BiCdO2Cl (P21/m)
functional: PBE0
a: 6.222 angstrom
lattice parameter b: 4.168 angstrom
c lattice constant: 7.585 angstrom
crystallographic angle β: 98.40 °
observed: a = 7.588, b = 4.14, c = 6.059 Å (293 K, powder X-ray diffraction, on the paper's own axes)

lorándite TlAsS$_{2}$
functional: B3LYP
remark: it relaxed far from the starting structure
a: 6.573 angstrom
lattice parameter b: 11.941 angstrom
c lattice constant: 14.344 angstrom
crystallographic angle β: 107.35 °

SrGeO$_{3}$ (Pm-3m, #221)
functional: vdW-DF3-opt2
a: 3.820 angstrom

orthorhombic CuGeO$_{3}$ (Pmma, #51)
functional: r2SCAN+D3
a: 8.298 angstrom
lattice parameter b: 2.945 angstrom
c lattice constant: 4.820 angstrom
observed: a = 4.81, b = 8.47, c = 2.941 Å (orthorhombic uniform (undistorted) phase, 300 K, Pbmm setting, diffraction, on the paper's own axes)